1. Mg2Ca2Li2O5 (P-3m1): revTPSS (remark: doubtful: it includes the strain energy of another functional's geometry) E_form -2.55 eV/atom
2. BiTe (bismuth monotelluride) (Fm-3m): PBE+D3(BJ) E_form -0.08 eV/atom [experimental value: BiTe (P-3m1): formation enthalpy -34 kJ/mol, or -0.1762 eV/atom (298 K, EMF of concentration cells)]
3. FeNdLaO4 (I4mm): GGA-PBEsol (remark: doubtful) E_form -2.77 eV/atom
4. PtNi4Ge3 (Pm): GGA-PBE (remark: doubtful: it includes the strain energy of another functional's geometry) E_form -0.20 eV/atom
5. LiAuTe (Cmcm): PBEsol+D3(BJ) (remark: doubtful: it includes the strain energy of another functional's geometry) E_form -0.39 eV/atom
6. AgInO (Cmme): GGA-PBE (remark: doubtful: it includes the strain energy of another functional's geometry) E_form -0.29 eV/atom
7. GaAsP2S6 (R3): vdW-DF-cx E_form -0.38 eV/atom
8. B2 NbRu (Pm-3m): GGA-PBE E_form -0.17 eV/atom